{"compound": "FeCo4Ni", "space_group": "P3m1", "system": "+1% biaxial strain in the (0001) plane, other dimensions held", "method": "EAM (force field)", "strain energy per atom [meV per atom]": 2.692, "average in-plane normal stress (+ tensile, − compressive) [GPa]": 3.752}
{"compound": "CoFeNiPd", "space_group": "Pmmm", "system": "biaxially strained by -1.5% in the (100) plane", "method": "r²SCAN", "remark": "doubtful", "mean Fermi speed [10⁵ m/s]": 5.122}
{"compound": "SnBiSbTe4", "space_group": "R3m", "method": "r2SCAN+rVV10", "ΔH_f [eV per atom]": -0.1}
{"compound": "MgSnSSe", "space_group": "P-6m2", "method": "PBE0@PBE", "computed smallest direct gap [eV]": 1.916}
{"compound": "zinc-blende SZn", "system": "biaxially strained by -1.2% in the (001) plane", "method": "PET-OMat-S+D3(BJ) (machine-learned potential)", "average volume per atom [Å³/atom]": 19, "experimental value": "unstrained SZn (F-43m): volume 19.84 Å³/atom (diffraction)"}
{"compound": "YScAl2N4", "space_group": "P2/m", "method": "LDA", "lattice parameter a [Å]": 5.286, "lattice parameter b [Å]": 3.094, "c [Å]": 5.361, "density ρ [g/cm3]": 4.904, "mean NN distance [Å]": 2.126, "angle between the a and c axes of the conventional cell [degrees]": 109.7}
{"compound": "MgO4Ti2 spinel", "space_group": "Fd-3m", "system": "under an applied pressure of 5 GPa", "method": "RPBE", "DOS within ~0.4 eV of E_F [states/eV per atom]": 0.574}
{"compound": "ordered Sn0.375Si0.125Ge0.5", "space_group": "Cm", "system": "biaxially strained by -1% in the (001) plane", "method": "PBE", "strain energy per atom [meV per atom]": 1.845, "average in-plane normal stress (+ tensile, − compressive) [GPa]": -0.969}
{"compound": "LiCuH2", "space_group": "P63/mmc", "method": "optB88-vdW", "remark": "doubtful: the gap is so narrow that the bands may be crossed or inverted", "computed smallest direct gap [eV]": 0.250}
{"compound": "rock-salt YBi", "space_group": "Fm-3m", "method": "PBE", "computed bandgap [eV]": 0.0, "experimental value": "band gap 0 eV (metallic, no gap)"}
{"compound": "hydrophilite (CaCl2)", "method": "LDA", "average volume per atom [Å³/atom]": 25, "experimental value": "volume 28.09 Å³/atom (diffraction)"}
{"compound": "Ni4SiGe3", "space_group": "Pm", "system": "-2% biaxial strain in the (001) plane", "method": "r²SCAN", "DOS within ~0.2 eV of E_F [states/eV per atom]": 0.312, "strain energy per atom [meV per atom]": 9.024, "average in-plane normal stress (+ tensile, − compressive) [GPa]": -5.478}